First-principles data

According to GGA-PBEsol, a 2D form of WNI (on the lattice of WNBr) (remark: doubtful) has a work function of 5.02 eV.
At the SevenNet-0 (machine-learned potential) level, Cs2HfF6 (caesium hexafluorohafnate) (space group Fm-3m) (at 5 GPa) shows a volume of 18.6 Å³/atom. As measured, Cs2HfF6 (P-3m1) at ambient pressure has a volume of 19.65 Å³/atom (diffraction).